According to PBE, MnP-type PdGe (Pnma) has a density of states within about 0.4 eV of the Fermi level of 0.300 states/eV per atom.
At the PBE level, the (11-20) surface of Sn3Ge (P3m1) (hydrogen-terminated film, 6.8 Å thick) shows a distance between the film's outermost nuclei other than H of 4.599 Å and a shortest distance between two atoms other than H of 2.672 Å.
According to PBE, the (010) surface of GST-225 (Ge2Sb2Te5) (Cm) (t_film = 6.1 Å) has a surface energy of 0.08 J/m².
According to SevenNet-0 (machine-learned potential), the (110) surface of CsCl-type ruthenium monosilicide (Pm-3m) (t_film = 4.1 Å) has a surface energy of 0.98 J/m².
At the PBE level, a neutral missing N atom (next to 2 Ge and 1 Si) in Ge3Si3N8 (P-6) (supercell of 28 atoms) shows a mean outward shift of the defect site's first shell of neighbours of 0.130 Å and a largest shift of a host atom of 0.815 Å.
At the HSEsol level, a neutral missing Se atom (site 4 of 4) in PtSn3Se8 (P-3m1) (supercell of 36 atoms) shows a calculated widest gap near the Fermi level of 0.621 eV and a calculated gap between filled and empty levels of 0.621 eV.
At the LDA level, the (010) surface of Ge5STe4 (Cm) (8.3 Å film) shows an ionization potential of 5.06 eV.
According to PBEsol, aluminum antimonide (AlSb) (F-43m) has a calculated widest gap near the Fermi level of 1.142 eV and a calculated gap between filled and empty levels of 1.142 eV. In experiments on AlSb (F-43m), the band gap is 1.6 eV.
According to r2SCAN, SrMgO2 (Pnma) has a calculated smallest direct gap of 4.207 eV.
According to LDA, the (11-20) surface of Al5P4As (R3m) (5.8 Å film) has an electron affinity of 5.37 eV.
At the PET-OMat-S (machine-learned potential) level, AlSc3In2N6 (Cm) shows a bulk modulus of 180 GPa.
At the LDA level, a thin (0001)-oriented layer of tantalum disilicide (TaSi2) (approximately 9 Å thick, with Al on the outermost Si sites) shows a density of states within about 0.2 eV of the Fermi level of 0.547 states/eV per atom.